hexagonal La2O3 in P-3m1 (+3% uniaxial strain along [11-20]) was studied in DFT-PBE (remark: without LO-TO splitting), where its highest-frequency Γ mode without LO–TO splitting equals 433 cm⁻¹. As measured, unstrained La2O3 (P-3m1) has a highest zone-centre phonon of 408 cm⁻¹ (single crystal, Raman spectroscopy).
Within LAK, ScCd2 in Fd-3m is found to have a density of states within about 0.2 eV of the Fermi energy of 0.892 states/eV per atom.
MgZnSe2 in Pmc21 was studied in DFT (LDA), where its isotropic aggregate V<sub>S</sub> equals 2.108 km/s and its θ<sub>D</sub> from the mean sound velocity equals 244.7 K.
Ag<sub>5</sub>PdSn<sub>2</sub> in Pmm2 was studied in PET-OMat-S (machine-learned potential), where its formation energy equals -0.1 eV/atom.
Within PBE+D3(BJ), Cd4TeS3 in P-43m is found to have a hole effective mass (harmonic mean over directions) of 0.232 m₀.
Within DFT-PBEsol, AlVO<sub>4</sub> in P-42<sub>1</sub>m (pressurized to 8 GPa) is found to have a calculated lowest direct band-gap energy E<sub>dir</sub> of 1.057 eV.
epsilon-Ag<sub>3</sub>Sn in Pmmn (biaxially strained by +0.75% in the (001) plane) was studied in DFT-PBE (remark: doubtful), where its E(ε) − E(0) equals 0.426 meV atom⁻¹.
Mg<sub>2</sub>ZnO<sub>3</sub> in C2/m (biaxially strained by -1% in the (001) plane) was studied in rigid-ion Morse (force field), where its mean atomic volume equals 9 Å^3/atom.
Within DFT-PBEsol, hcp Co (biaxially strained by -0.8% in the (0001) plane) is found to have an out-of-plane strain ε<sub>⊥</sub> for the (0001) orientation of 0.470 %.
Ca3CdO4 in P4/mmm was studied in HSE06@PBE, where its calculated lowest direct band-gap energy E<sub>dir</sub> equals 3.722 eV.
Within PET-OMat-S (machine-learned potential), Au<sub>2</sub>AlPbO<sub>4</sub> in P-6m2 (biaxially strained by +3% in the (0001) plane) is found to have a mean atomic volume of 15 Å^3/atom.
Within SevenNet-l3i5 (machine-learned potential), Ga<sub>3</sub>ScO<sub>6</sub> in R3 is found to have a formation energy of -2.2 eV/atom.
Within DFT-PBEsol, ordered W<sub>0.375</sub>Mo<sub>0.625</sub>N in P3m1 (pressurized to 2 GPa) is found to have a mean atomic volume of 10 Å^3/atom.
Mg<sub>6</sub>HgS<sub>7</sub> in R-3m was studied in MACE-MPA-0 (machine-learned potential) (remark: without LO-TO splitting), where its highest-frequency Γ mode without LO–TO splitting equals 388 cm⁻¹.
Within DFT (LDA), In3Ga2As5 in Cm is found to have a mean atomic volume of 26 Å^3/atom.
An ultrathin sheet of PbSnO<sub>2</sub> (in-plane uniaxial ε = +0.5%, ⊥ shortest lattice translation) was studied in MS2, where its hole effective mass (harmonic mean over directions) equals 3.889 m₀.